First-principles data

We ran mBEEF on rhombohedral bismuth and found that its V/N is 34.8 Å^3/atom. In the lab, it shows a volume of 35.38 Å³/atom (diffraction).
When hexagonal LaCo$_{3}$Al$_{2}$ in P6/mmm is calculated with PET-OMat-S (machine-learned potential), the V/N is 15.6 Å^3/atom.
We ran optB88-vdW on hcp Ir in P63/mmc (+1.2% biaxial strain in the (11-20) plane) and found that its V/N is 15.0 Å^3/atom. Measurements on unstrained Ir (Fm-3m) find a volume of 14.15 Å³/atom (diffraction).
We ran GFN1-xTB (tight binding) on tetragonal Si$_{3}$Ge$_{2}$Sn in I$\bar{4}$m2 and found that its V/N is 24.1 Å^3/atom.